Computed values

QSGW run on AlN (F-43m, No. 216), ε_[111] = -1.5%, uniaxial finished: calculated band gap = 5.66 eV; vs experiment: unstrained AlN (zincblende, F-43m): band gap = 5.34 eV
LDA run on SnSe (Fmm2, No. 42), P = 4 GPa finished: calculated band gap = 0.00 eV; vs experiment: SnSe (B29, Pnma) at ambient pressure: band gap = 0.88 eV
HSE06 run on Zr2S3Te (Pmn21) finished: calculated band gap = 0.38 eV
r2SCAN run on W2TiMoSi4 (Pm, No. 6) finished: calculated band gap = 0.00 eV
r2SCAN run on RhAsSe (P213, No. 198), biaxial ε_∥ = -0.75%, (111) plane finished: calculated band gap = 1.07 eV
HSE06 run on In8SnPb (C2/m, No. 12) finished: calculated band gap = 0.00 eV
evGW0@r²SCAN run on cooperite (PtS), ε_[100] = -1%, uniaxial finished: calculated band gap = 1.35 eV; vs experiment: unstrained PtS (tetragonal, B17, P42/mmc): optical gap = 0.8 eV (polycrystal)
LDA run on ZrP2 (P6/mmm), on the lattice of ZrGa2 finished: calculated band gap = 0.00 eV
r2SCAN run on Al2NP (R3m, No. 160), P = 5 GPa finished: calculated band gap = 0.00 eV
r2SCAN run on TiNi5 (Cmmm, No. 65) finished: calculated band gap = 0.00 eV
PBEsol run on FeSi-type RuSi (P213) finished: calculated band gap = 0.22 eV; vs experiment: band gap = 0.31 eV (activated resistivity)
PBEsol run on Ca2IrCdC (P4/mmm, No. 123), with the lattice vectors of Ca2IrAgC finished: calculated band gap = 0.00 eV
PBEsol run on Ca2ZnO3 (Immm, No. 71) finished: calculated band gap = 2.86 eV
OFR2 run on MgAgAs-type TiPtGe, P = 10 GPa finished: calculated band gap = 1.08 eV
r²SCAN+rVV10 run on TaVIr2O8 (Immm), +0.5% biaxial strain in the (001) plane finished: calculated band gap = 0.00 eV
HSE06 run on C2Si3 (R3m) finished: calculated band gap = 0.00 eV